## La3MgO (Pm-3m)
PBEsol, quasi-harmonic to first order results
mean linear thermal expansion at 300 K by PBEsol: 10.9 10⁻⁶/K
mean linear thermal expansion from 300 to 1000 K by PBEsol: 11.8 10⁻⁶/K
mean Grüneisen parameter at 300 K by PBEsol: 1.26
thermal pressure coefficient at 300 K by PBEsol: 1.95 MPa/K

## Li6AuZn (Fm-3m)
PBEsol, quasi-harmonic to first order results
mean linear thermal expansion at 300 K by PBEsol: 38.3 10⁻⁶/K
mean Grüneisen parameter at 300 K by PBEsol: 1.37
thermal pressure coefficient at 300 K by PBEsol: 3.20 MPa/K

## Th5BBi3 (P6_3/mcm)
PBEsol, quasi-harmonic to first order results
mean linear thermal expansion at 300 K by PBEsol: 9.8 10⁻⁶/K
mean linear thermal expansion from 300 to 1000 K by PBEsol: 10.2 10⁻⁶/K
mean Grüneisen parameter at 300 K by PBEsol: 1.66
thermal pressure coefficient at 300 K by PBEsol: 2.43 MPa/K

## B1 CaS
PBEsol, quasi-harmonic to first order results
mean linear thermal expansion at 300 K by PBEsol: 13.7 10⁻⁶/K
mean linear thermal expansion from 300 to 1000 K by PBEsol: 14.5 10⁻⁶/K
mean Grüneisen parameter at 300 K by PBEsol: 1.45
thermal pressure coefficient at 300 K by PBEsol: 2.47 MPa/K
experiment: linear thermal expansion coefficient = 17 10⁻⁶/K (rock salt, 298 K)

## Li3Tl7 (P6_3mc)
PBEsol, quasi-harmonic to first order results
mean linear thermal expansion at 300 K by PBEsol: 33.8 10⁻⁶/K
mean Grüneisen parameter at 300 K by PBEsol: 1.85
thermal pressure coefficient at 300 K by PBEsol: 3.07 MPa/K

## LiPrBr2 (P6_3/mmc)
PBEsol, quasi-harmonic to first order results
mean linear thermal expansion at 300 K by PBEsol: 29.6 10⁻⁶/K
mean Grüneisen parameter at 300 K by PBEsol: 2.02

## LuNiCd7 (Cmcm)
PBEsol, quasi-harmonic to first order results
mean linear thermal expansion at 300 K by PBEsol: 21.8 10⁻⁶/K
mean Grüneisen parameter at 300 K by PBEsol: 2.29
thermal pressure coefficient at 300 K by PBEsol: 4.76 MPa/K

## BaSi2 (P63/mmc)
PBEsol, quasi-harmonic to first order results
mean linear thermal expansion at 300 K by PBEsol: 11.5 10⁻⁶/K
mean linear thermal expansion from 300 to 1000 K by PBEsol: 12.3 10⁻⁶/K
mean Grüneisen parameter at 300 K by PBEsol: 1.25
thermal pressure coefficient at 300 K by PBEsol: 1.95 MPa/K
experiment: BaSi2 (Pnma): linear thermal expansion coefficient = 8.2 10⁻⁶/K (293 to 923 K)

## La4Pt3 (I-43d)
PBEsol, quasi-harmonic to first order results
mean linear thermal expansion at 300 K by PBEsol: 12.5 10⁻⁶/K
mean linear thermal expansion from 300 to 1000 K by PBEsol: 12.6 10⁻⁶/K
mean Grüneisen parameter at 300 K by PBEsol: 1.58
thermal pressure coefficient at 300 K by PBEsol: 2.54 MPa/K

## SrCaTl14 (P-6m2)
PBEsol, quasi-harmonic to first order results
mean linear thermal expansion at 300 K by PBEsol: 29.8 10⁻⁶/K
mean Grüneisen parameter at 300 K by PBEsol: 2.14
thermal pressure coefficient at 300 K by PBEsol: 3.11 MPa/K

## MgIr2 (P6_3/mmc)
PBEsol, quasi-harmonic to first order results
mean linear thermal expansion at 300 K by PBEsol: 7.1 10⁻⁶/K
mean linear thermal expansion from 300 to 1000 K by PBEsol: 7.5 10⁻⁶/K
mean Grüneisen parameter at 300 K by PBEsol: 1.83
thermal pressure coefficient at 300 K by PBEsol: 4.56 MPa/K

## CaPd2As2 (I4/mmm)
PBEsol, quasi-harmonic to first order results
mean linear thermal expansion at 300 K by PBEsol: 16.6 10⁻⁶/K
mean linear thermal expansion from 300 to 1000 K by PBEsol: 17.2 10⁻⁶/K
mean Grüneisen parameter at 300 K by PBEsol: 2.22

## DyZnSn (P6_3/mmc)
PBEsol, quasi-harmonic to first order results
mean linear thermal expansion at 300 K by PBEsol: 12.6 10⁻⁶/K
mean linear thermal expansion from 300 to 1000 K by PBEsol: 12.9 10⁻⁶/K
mean Grüneisen parameter at 300 K by PBEsol: 1.45
thermal pressure coefficient at 300 K by PBEsol: 2.63 MPa/K

## NaTmPb2 (P4/mmm)
PBEsol, quasi-harmonic to first order results
mean linear thermal expansion at 300 K by PBEsol: 24.5 10⁻⁶/K
mean Grüneisen parameter at 300 K by PBEsol: 1.70

## Pd3Tl2S2 (R-3m)
PBEsol, quasi-harmonic to first order results
mean linear thermal expansion at 300 K by PBEsol: 19.0 10⁻⁶/K
mean Grüneisen parameter at 300 K by PBEsol: 1.87

## NaLi2Br3 (P-3m1)
PBEsol, quasi-harmonic to first order results
mean linear thermal expansion at 300 K by PBEsol: 49.6 10⁻⁶/K
mean Grüneisen parameter at 300 K by PBEsol: 2.05

## Ni2H3 (P-3m1)
PBEsol, quasi-harmonic to first order results
mean linear thermal expansion at 300 K by PBEsol: 22.0 10⁻⁶/K
mean Grüneisen parameter at 300 K by PBEsol: 2.87
thermal pressure coefficient at 300 K by PBEsol: 11.49 MPa/K

## ZrPtSi (Pnma)
PBEsol, quasi-harmonic to first order results
mean linear thermal expansion at 300 K by PBEsol: 7.8 10⁻⁶/K
mean linear thermal expansion from 300 to 1000 K by PBEsol: 8.4 10⁻⁶/K
mean Grüneisen parameter at 300 K by PBEsol: 1.97
thermal pressure coefficient at 300 K by PBEsol: 4.61 MPa/K

## LaTcPO (P4/nmm)
PBEsol, quasi-harmonic to first order results
mean linear thermal expansion at 300 K by PBEsol: 6.5 10⁻⁶/K
mean linear thermal expansion from 300 to 1000 K by PBEsol: 7.1 10⁻⁶/K
mean Grüneisen parameter at 300 K by PBEsol: 0.93

## Li3TbTl4 (Im-3m)
PBEsol, quasi-harmonic to first order results
mean linear thermal expansion at 300 K by PBEsol: 22.3 10⁻⁶/K
mean Grüneisen parameter at 300 K by PBEsol: 1.52
thermal pressure coefficient at 300 K by PBEsol: 2.69 MPa/K

## cubic BP
PBEsol, quasi-harmonic to first order results
mean linear thermal expansion at 300 K by PBEsol: 3.0 10⁻⁶/K
mean linear thermal expansion from 300 to 1000 K by PBEsol: 5.0 10⁻⁶/K
mean Grüneisen parameter at 300 K by PBEsol: 0.71
experiment: linear thermal expansion coefficient = 2.94 10⁻⁶/K (300 K, handbook value)

## Sc2HfSnB (P4/mmm)
PBEsol, quasi-harmonic to first order results
mean linear thermal expansion at 300 K by PBEsol: 8.2 10⁻⁶/K
mean linear thermal expansion from 300 to 1000 K by PBEsol: 9.0 10⁻⁶/K
mean Grüneisen parameter at 300 K by PBEsol: 1.33
thermal pressure coefficient at 300 K by PBEsol: 2.52 MPa/K

## LaRu2P2 (I4/mmm)
PBEsol, quasi-harmonic to first order results
mean linear thermal expansion at 300 K by PBEsol: 5.9 10⁻⁶/K
mean linear thermal expansion from 300 to 1000 K by PBEsol: 6.4 10⁻⁶/K
mean Grüneisen parameter at 300 K by PBEsol: 0.84
thermal pressure coefficient at 300 K by PBEsol: 1.84 MPa/K

## TaW3N (P4/nmm)
PBEsol, quasi-harmonic to first order results
mean linear thermal expansion at 300 K by PBEsol: 4.9 10⁻⁶/K
mean linear thermal expansion from 300 to 1000 K by PBEsol: 5.4 10⁻⁶/K
mean Grüneisen parameter at 300 K by PBEsol: 1.80
thermal pressure coefficient at 300 K by PBEsol: 4.86 MPa/K

## Cu4HfS4 (P-43m)
PBEsol, quasi-harmonic to first order results
mean linear thermal expansion at 300 K by PBEsol: 13.5 10⁻⁶/K
mean linear thermal expansion from 300 to 1000 K by PBEsol: 14.3 10⁻⁶/K
mean Grüneisen parameter at 300 K by PBEsol: 1.59
thermal pressure coefficient at 300 K by PBEsol: 3.42 MPa/K

## La3Po4 (I-43d)
PBEsol, quasi-harmonic to first order results
mean linear thermal expansion at 300 K by PBEsol: 16.1 10⁻⁶/K
mean linear thermal expansion from 300 to 1000 K by PBEsol: 16.5 10⁻⁶/K
mean Grüneisen parameter at 300 K by PBEsol: 2.00
thermal pressure coefficient at 300 K by PBEsol: 2.49 MPa/K

## MoAlSi (Fdd2)
PBEsol, quasi-harmonic to first order results
mean linear thermal expansion at 300 K by PBEsol: 7.3 10⁻⁶/K
mean linear thermal expansion from 300 to 1000 K by PBEsol: 8.2 10⁻⁶/K
mean Grüneisen parameter at 300 K by PBEsol: 1.55
thermal pressure coefficient at 300 K by PBEsol: 3.99 MPa/K
experiment: MoAlSi (TaSi2 type, P6222): linear thermal expansion coefficient = 8.9 10⁻⁶/K (along a, mean up to 800 C, X-ray lattice parameters)

## Hg3Tl (Pm-3m)
PBEsol, quasi-harmonic to first order results
mean linear thermal expansion at 300 K by PBEsol: 44.4 10⁻⁶/K
mean Grüneisen parameter at 300 K by PBEsol: 2.82
thermal pressure coefficient at 300 K by PBEsol: 4.63 MPa/K

## ScZr5 (P-62m)
PBEsol, quasi-harmonic to first order results
mean linear thermal expansion at 300 K by PBEsol: 6.6 10⁻⁶/K
mean linear thermal expansion from 300 to 1000 K by PBEsol: 7.0 10⁻⁶/K
mean Grüneisen parameter at 300 K by PBEsol: 0.99
thermal pressure coefficient at 300 K by PBEsol: 1.79 MPa/K

## ZrTaN2 (P6_3/mmc)
PBEsol, quasi-harmonic to first order results
mean linear thermal expansion at 300 K by PBEsol: 5.9 10⁻⁶/K
mean linear thermal expansion from 300 to 1000 K by PBEsol: 7.1 10⁻⁶/K
mean Grüneisen parameter at 300 K by PBEsol: 1.83

## LaFePO (P4/nmm)
PBEsol, quasi-harmonic to first order results
mean linear thermal expansion at 300 K by PBEsol: 7.3 10⁻⁶/K
mean linear thermal expansion from 300 to 1000 K by PBEsol: 8.2 10⁻⁶/K
mean Grüneisen parameter at 300 K by PBEsol: 1.06

## Tm3ScNi8Sn4 (Pm-3m)
PBEsol, quasi-harmonic to first order results
mean linear thermal expansion at 300 K by PBEsol: 16.1 10⁻⁶/K
mean linear thermal expansion from 300 to 1000 K by PBEsol: 16.6 10⁻⁶/K
mean Grüneisen parameter at 300 K by PBEsol: 2.44
thermal pressure coefficient at 300 K by PBEsol: 6.35 MPa/K